| formula | symmetry | case | theory | remark | result | experimental value |
|---|---|---|---|---|---|---|
| hexagonal Lu<sub>3</sub>Sb<sub>2</sub>Te | P6<sub>3</sub>/mmc | - | PET-MAD-S 1.6 (machine-learned potential) | without LO-TO splitting | highest phonon wavenumber at q = 0 (without LO–TO splitting) 156 cm⁻¹ | - |
| Ti5TaPt6 | Cmmm | - | EAM (force field) | - | G<sub>H</sub> 27.41 GPa; Hill Young's modulus E<sub>H</sub> 77.41 GPa; ν<sub>VRH</sub> 0.412; aggregate compressional wave velocity V<sub>P</sub> 3.677 km s⁻¹; transverse elastic wave velocity in the polycrystal 1.422 km s⁻¹; Debye temperature (elastic) 189.6 K | - |
| tetragonal InPd<sub>7</sub> | I4/mmm | under 5 GPa pressure | DFT (r2SCAN) | - | unit-cell edge length a 3.917 Å; lattice parameter c 15.73 Å; ρ 11.83 g/cm³; nearest-neighbor distance averaged over all atoms 2.758 Å; shortest In nearest-neighbour distance 2.769 Å; longest In–neighbour distance in the first coordination sphere 2.791 Å | - |
| orthorhombic Al<sub>3</sub>Ni<sub>3</sub>RuTi | Amm2 | under uniaxial strain of -0.8% in the [100] direction | SevenNet-l3i5 (machine-learned potential) | - | strain-induced change in total energy 0.343 meV atom⁻¹; uniaxial stress (+ tensile, − compressive) -0.987 GPa | - |
| SnReSSe3 | Pm | - | r2SCAN+SOC | - | total magnetic moment per atom 0.3 μB/atom | - |
| orthorhombic CSi<sub>5</sub> | C222 | - | PBEsol0 | - | calculated E<sub>gap</sub> 1.0 eV | - |
| rhombohedral Cd<sub>2</sub>STe | R3m | - | DFT (r2SCAN) | - | atomic volume 30 Å^3/atom | - |
| rhombohedral AgMo | R-3m | - | TPSS | doubtful: it includes the strain energy of another functional's geometry | ΔE (vs. Pmma phase) 10.61 meV atom⁻¹ | - |
| triclinic Hg<sub>3</sub>Cd<sub>3</sub>Mg<sub>2</sub>Se<sub>2</sub>Te<sub>6</sub> | P1 | - | BEEF-vdW | - | calculated E<sub>gap</sub> 0.2 eV | - |
| orthorhombic Ti<sub>5</sub>Co<sub>6</sub>Ta | Cmmm | under 5 GPa pressure | PBEsol+DMFT | - | largest long-lived d-shell local moment in the paramagnetic state 0.432 μB; largest equal-time local magnetic moment of any d shell 1.622 μB; quasi-particle mass in units of the bare band mass 1.576 | - |
| NiFe | Pm-3m | - | DFT (PBEsol) | - | atomic volume 11 Å^3/atom | NiFe (P4/mmm): volume 11.49 Å³/atom (diffraction) |
| NiGaSi2O6 | R3 | - | DFT (r2SCAN) | - | atomic volume 9 Å^3/atom | - |
| monoclinic WScMg<sub>2</sub>O<sub>6</sub> | C2/m | - | DFT (r2SCAN) | - | ρ 5.598 g/cm³; nearest-neighbor distance averaged over all atoms 1.985 Å; unit-cell edge length a 9.246 Å; unit cell dimension b 5.595 Å; lattice parameter c 5.149 Å; angle between the a and c axes of the conventional cell 123.7 degrees | - |
| orthorhombic FeY<sub>2</sub>C | Immm | magnetic moments reversed on every other (110) plane | DFT-LDA | - | electronic density of states near the Fermi level (within about 0.4 eV) 0.961 states/eV per atom; maximum local spin moment 0.001 μB | - |
| CsNaZnS2 | C2/c | -1.5% uniaxial strain along [100] | DFT (PBEsol) | - | hole conductivity effective mass (directional harmonic mean) 0.777 mₑ; strain-induced change in total energy 0.292 meV atom⁻¹; uniaxial stress (+ tensile, − compressive) -0.202 GPa | - |
| rhombohedral URbF<sub>6</sub> | R-3 | - | LDA+U | - | total magnetic moment per atom 0.1 μB/atom | - |